Simulation summary

Q: What does GGA-PBEsol give for BIn2P3 (Imm2)?
A: The mass per unit volume is 4.644 g/cm^3, the average nearest-neighbour interatomic distance is 2.174 angstrom and the average nearest-neighbor distance for phosphorus atoms is 2.023 angstrom.

Task: estimate the BLYP result for the (010) facet of AgAu2Pt3 (Amm2) (film thickness 8.3 Å) (remark: doubtful: it includes the strain energy of another functional's geometry).
Answer: surface energy γ 0.90 J/m^2

Q: What does GGA-PBEsol give for NaAgTiWO6 (R3)?
A: The highest Γ-point phonon frequency of the simulation cell is 904.8 cm-1 and the energy of mixing ΔE_mix (reference states: Na2TiWO6 and Ag2TiWO6, both in space group R3) is 0.109 meV per atom.

Q: What does r²SCAN give for the (11-20) facet of CGeSi2 (P3m1) (film thickness 3.5 Å)?
A: The conduction band minimum below the vacuum level is 4.45 eV.

Q: What does GGA-PBEsol give for the (110) facet of Al4Ni (I4/m) (film thickness 8.6 Å)?
A: The surface energy γ is 0.77 J/m^2.

Q: What does LDA give for Sb substituting for Sn in VSnS4 (P2/m) (1 in 4) (remark: not the ground state)?
A: The density of electronic states g(E) within roughly 0.4 eV on either side of the Fermi level is 0.530 states/eV per atom, the M_tot per cell is 0.009 μB and the largest single-site spin moment (m_max) is 0.666 μB.

Q: What does LDA give for a sheet of alpha-GeSe (Pnma) (4 layers)?
A: The conduction band minimum below the vacuum level is 3.99 eV.
As measured, GeSe (Pnma) has an electron affinity of 4.27 eV (ionisation energy less the band gap).

Q: What does r²SCAN give for the (11-20) facet of HgSTeZn (P3m1) (film thickness 8.6 Å)?
A: The surface energy γ is 0.20 J/m^2.

Q: What does SevenNet-0 (machine-learned potential) give for CdCl6Cs2Pb (P4/mmm)?
A: The E_form is -1.57 eV atom⁻¹.

Task: estimate the PBE+D3 result for the (11-20) facet of AsGePZn (R3m) (film thickness 3.9 Å).
Answer: conduction band minimum below the vacuum level 4.20 eV

Q: What does LDA+U give for the (100) facet of Th2S3-type O3Ti2 (Pnma) (film thickness 7.8 Å) (remark: doubtful: it includes the strain energy of another functional's geometry)?
A: The surface energy γ is 1.66 J/m^2.

Q: What does r2SCAN+D3(BJ) give for a sheet of Ga3H2P3 (R3m) (number of layers: 2) (remark: doubtful)?
A: The conduction band minimum below the vacuum level is 1.93 eV.

Task: estimate the RPBE result for a N_{O} center in BCT-OZn (site fraction 1/16).
Answer: M_tot per cell 0.989 μB and largest single-site spin moment (m_max) 0.379 μB

Task: estimate the r²SCAN result for a (110) film of AlTi (slab thickness ca. 8 Å, Miller indices {100} referred to the underlying cubic lattice).
Answer: density of electronic states g(E) within roughly 0.2 eV on either side of the Fermi level 1.040 states/eV per atom

Task: estimate the GGA-PBEsol result for the (010) facet of MnP-type GeNi (film thickness 6.9 Å).
Answer: work function Φ 4.67 eV

Q: What does r2SCAN+rVV10 give for the (110) facet of Ag5CdMg4 (P4/mmm) (film thickness 4.8 Å)?
A: The density of electronic states g(E) within roughly 0.2 eV on either side of the Fermi level is 0.450 states/eV per atom.